| Compound | Symmetry | Case | Theory | Remark | Result | measured |
|---|---|---|---|---|---|---|
| rhombohedral V2O3 | - | -2.4% equibiaxial strain in (10-10) | HSE06 hybrid DFT | - | average volume per atom 9.9 Å3/atom | unstrained V2O3 (R-3c): volume 9.88 Å³/atom (diffraction) |
| VMo2AlC2 | P63/mmc | - | HSE06 hybrid DFT | - | density of states within about 0.4 eV of the Fermi energy 0.469 states/eV per atom | - |
| Ca3Al2O6 | I4/mmm | - | vdW-DF2 | - | E_f -3.39 eV atom⁻¹ | Ca3Al2O6 (amorphous): formation enthalpy -849 kcal/mol |
| wurtz-kesterite ZnAg2SiS4 | - | under uniaxial strain of -3% in the [001] direction | r2SCAN meta-GGA | without LO-TO splitting | highest optical phonon frequency at Γ 524 cm-1 | - |
| rhombohedral ZnBe3S2Se2 | R3m | - | r2SCAN meta-GGA | - | static k value 8.0 | - |
| tetragonal GaMgP | P4/nmm | - | SevenNet-l3i5 (machine-learned potential) | - | bulk modulus B0 54 GPa | - |
| cubic InScCaMg | F-43m | - | rev-vdW-DF2 | - | density of states within about 0.2 eV of the Fermi energy 0.648 states/eV per atom; mean magnitude of the group velocity on the Fermi surface 3.135 10⁵ m/s | - |
| TaCu3 | Fm-3m | - | EAM (force field) | - | lowest zone-center optical phonon frequency (negative if imaginary) 151.7 cm-1 | - |